DFT results

With r2SCAN, we obtain for ScAuSn [P63/mmc] a formation enthalpy of -0.6 eV atom⁻¹.
Calculations on B2 RhIn with LDA yield an average DOS within approximately ±0.2 eV of the Fermi level of 0.616 states/eV per atom and a mean Fermi speed of 4.016 10⁵ m/s.
With PBEsol, we obtain for CaPd2As2 [I4/mmm] a volume of 19 Å3/atom.
With LDA, we obtain for zinc-blende CdS [F-43m] (remark: without LO-TO splitting) a maximum zone-center phonon frequency (no LO-TO splitting) of 246 1/cm. Experimentally, CdS (F-43m) has a highest zone-centre phonon of 246 cm⁻¹ (film, 4.1 nm, 100 K, in situ resonant Raman).